First-principles data

Compound	Space group	Case	Functional	Calculated maximum bandgap in the neighbourhood of the Fermi energy [eV]	Calculated gap between the highest occupied and lowest unoccupied levels [eV]	experiment
RuAl2	Fddd	Bi substituting for Al, 1 in 16	MGGAC	0.636	0.000	undoped RuAl2 (Fddd): band gap 0.3 eV (polycrystal, 95% dense, Arrhenius fit of resistivity above 500 K)